Calculated properties

formula; space group; case; theory; remark; computed band-gap energy [eV]; experiment
TiSSe; P-3m1; -; vdW-DF-cx; -; 0.00; -
Ag2CO3; C2/m, monoclinic; lattice parameters set to Na2CO3 values; HSE06@PBE; -; 2.27; unstrained Ag2CO3 (monoclinic, P21/m): band gap 2.36 eV (powder, UV-vis diffuse reflectance)
Al2GeSiO7; Cm, monoclinic; (001) plane strained biaxially by +0.5%; HSE06@PBE; -; 5.31; -
ZrPtSe4; P2/c, monoclinic; (100) plane strained biaxially by +0.5%; HSE06@PBE; -; 0.79; -
YReOs2Si2; Cmmm, orthorhombic; at 1.5 GPa; r2SCAN+rVV10; -; 0.00; -
spinel Hf3N4; -; -; rev-vdW-DF2; -; 0.83; Hf3N4 (cubic (c-Hf3N4), I-43d): band gap 1.8 eV
CdBi2S4; -; 2D sheet; HSEsol; -; 1.71; -
zinc-blende GaN; -; -; PBE0; -; 3.58; band gap 3.23 eV (cubic, 300 K)
fluorite ZrO2; -; -; HSE06@PBE; -; 5.33; band gap 5.8 eV (cubic fluorite, indirect)
Ba2SrIrO6; Fm-3m; -1% uniaxial strain along [001]; PBEsol; not the ground state; 0.00; -
SnPbZr2O6; Pmm2, orthorhombic; -; PBEsol; -; 1.46; -
TlTi5S8; C2/m, monoclinic; (001) plane strained biaxially by +2.4%; GFN1-xTB (tight binding); -; 0.00; -
Na7LiB4O10; P1, triclinic; (001) plane strained biaxially by +2%; HSE06@PBE; -; 5.30; -
Ba2SrSi6N2O12; P3, trigonal; at 6 GPa; PBE; -; 4.96; -
beta-Ge3N4; P63/m; started as P63/m; PBEsol; -; 2.13; -
AlTaO4; Cmc2_1, orthorhombic; -; PBE; -; 3.34; -